ZnSn₅O₆ (space group P4mm, no. 99) | rev-vdW-DF2 | effective mass of electrons: 0.41 m_e
CdZnSSe (space group P3m1, no. 156), in the HgZnSSe lattice | GGA-PBE | average nearest-neighbor distance: 2.490 Å | average Cd-site bond length (4 nearest neighbors): 2.617 Å
GeBiSb₃Te₇ (space group P3m1, no. 156) | rev-vdW-DF2 | heat of formation: -0.1 eV atom⁻¹
Nb₃MoN₄ (space group P-6m2, no. 187) | PET-OMat-S (machine-learned potential) | heat of formation: -0.9 eV atom⁻¹
calcium difluoride (space group P4₂/mnm, no. 136), +3.6% biaxial strain parallel to (001), zero out-of-plane strain | PW91 | calculated smallest direct gap: 6.544 eV [measured: unstrained CaF2 (Fm-3m): smallest direct gap 12.1 eV (far-UV reflectance)]
CoIrSi₂ (space group P2₁, no. 4) | r2SCAN+rVV10 (remark: doubtful: it includes the strain energy of another functional's geometry) | heat of formation: -0.5 eV atom⁻¹
Sr2AlTaO6 (space group R-3) | PBE0 | calculated E_g: 5.9 eV
Al5P3As2 (space group R3m), +2% uniaxial strain along [0001], other dimensions held | GGA-PBE | average nearest-neighbor distance: 2.429 Å | shortest As–neighbor distance in the first coordination shell: 2.457 Å | largest As–ligand distance in the first coordination shell: 2.510 Å
SnSiO4 (space group Cmmm), -0.5% biaxial strain in the (010) plane | rigid-ion Morse (force field) (remark: without LO-TO splitting) | highest Γ-point phonon frequency: 949 cm-1
CuGaSiO₄ (space group Cc, no. 9) | r²SCAN | effective mass of electrons: 1.06 m_e
WMo2Al (space group Ama2), +2.4% uniaxial strain along [001] | MACE-MPA-0 (machine-learned potential) | strain energy per atom: 7.496 meV per atom | σ (uniaxial, tension positive): 6.350 GPa
CuSnO2 (space group P4mm) | PBE+D3(BJ) | volume per atom: 15 A^3/atom
ScInN2 (space group C2/m), +1% biaxial strain in the (001) plane, other dimensions held | LDA | effective mass of electrons: 0.44 m_e
Cs2PbGeI6 (space group P4/mmm), at 6 GPa | HSE | calculated smallest direct gap: 0.460 eV
ordered Zr₀.₅Ti₀.₅O₂ (space group P-4m2, no. 115) | GGA-PBE | calculated E_g: 2.4 eV [measured: Zr0.5Ti0.5O2 (alloy, Pbcn): band gap 3.65 eV (diffuse reflectance at room temperature)]
WMo₃SSe₇, free-standing 2D crystal, biaxial in-plane strain ε = +1% | HSE06@PBE (remark: doubtful) | VBM depth below vacuum: 5.6 eV
TaCo₆Ge₆ (space group P6/mmm, no. 191), under uniaxial strain of +2% in the [1-100] direction | GGA-PBE | average Poisson strain: -0.439 %
HfTiSi₃Ge (space group Cm, no. 8) | PET-OMat-S (machine-learned potential) | bulk modulus K: 122 GPa
ordered In₀.₅Al₀.₅N (space group Cm, no. 8) | GGA-PBEsol | calculated smallest direct gap: 1.196 eV [measured: In0.5Al0.5N (alloy, wurtzite, P63mc): optical gap 2.56 eV (film, sputtered on sapphire, degenerate n-type 10^20-10^21 cm-3, Burstein-Moss shifted)]
PbSi₄C₃Ge₂ (space group R3m, no. 160), at p = 4 GPa | r²SCAN | calculated E_g: 0.0 eV
Sr₃ZrSn₂O₉ (space group Cmmm, no. 65), +1% isotropic strain within the (010) plane | PET-OMAD-S (machine-learned potential) | volume per atom: 14 A^3/atom
MoSeTe (space group P-6m2, no. 187) | rev-vdW-DF2 | polycrystalline shear modulus in the Voigt-Reuss-Hill approximation: 33.42 GPa | Hill-averaged Young's modulus: 80.48 GPa | stiffness matrix element C11: 151.4 GPa | stiffness matrix element C12: 35.87 GPa | stiffness matrix element C13: 12.51 GPa
TiSi₂C₃ (space group P3m1, no. 156) | r²SCAN | calculated E_g: 0.9 eV
Ta₄InTe₄Se₄ (space group F-43m, no. 216) | r²SCAN | heat of formation: -0.7 eV atom⁻¹
aluminum orthoarsenate (space group P3₂21, no. 154) | SevenNet-l3i5+D3(BJ) (machine-learned potential) | heat of formation: -2.0 eV atom⁻¹ [measured: formation enthalpy -1431.1 kJ/mol (298.15 K)]
AlB₃N₂P₂ (space group Pmm2, no. 25) | rVV10 | volume per atom: 14 A^3/atom
TiWCN (space group R3m, no. 160) | r2SCAN+SOC | calculated E_g: 0.0 eV
zinc-blende AlAs (space group F-43m), +1.5% uniaxial strain along [111] | RPBE | calculated smallest direct gap: 1.891 eV [measured: unstrained AlAs (zincblende, F-43m): smallest direct gap 3.14 eV (300 K, transmission)]
ScPb₂NbO₆ (space group Pmm2, no. 25) | SevenNet-0 (machine-learned potential) | lowest optical phonon frequency at Γ (imaginary shown as negative): -43.40 cm-1
ScHf₂TaO₈ (space group I-4, no. 82) | GGA-PBEsol (remark: doubtful) | reciprocal of the direction-averaged inverse hole effective mass: 1.639 m_e
Ba₂AgSb (space group Fm-3m, no. 225), +1% biaxial strain parallel to (110), zero out-of-plane strain | MACE-MPA-0 (machine-learned potential) | strain energy per atom: 1.456 meV per atom | average in-plane stress (tensile positive): 0.613 GPa
Sc₂GaN₃ (space group P-3m1, no. 164), in the Sc₂AlN₃ lattice | MACE-MPA-0 (machine-learned potential) | bulk modulus K: 238 GPa